{"compound": "Cd1 Ge1 Pb1 Se4", "space_group": "I-4", "method": "DFT-PBEsol", "average electron effective mass [m_e]": 0.69}
{"compound": "shandite-type Co3Sn2S2", "method": "DFT-PBEsol", "average volume per atom [Å³/atom]": 15.0, "measured": "volume 15.54 Å³/atom (diffraction)"}
{"compound": "cobalt ruthenium nickel germanide CoRuNi2Ge4", "space_group": "Pm", "method": "DFT-PBEsol", "average distance from the Ru site to its 10 nearest neighbors [angstrom]": 2.620}
{"compound": "In4 P1 Sb3", "space_group": "P3m1", "system": "-0.8% biaxial strain in the (0001) plane", "method": "vdW-DF2", "average DOS within approximately ±0.2 eV of the Fermi level [states/eV per atom]": 0.090, "strain energy per atom [meV per atom]": 1.124, "average in-plane stress (tensile positive) [GPa]": -0.559}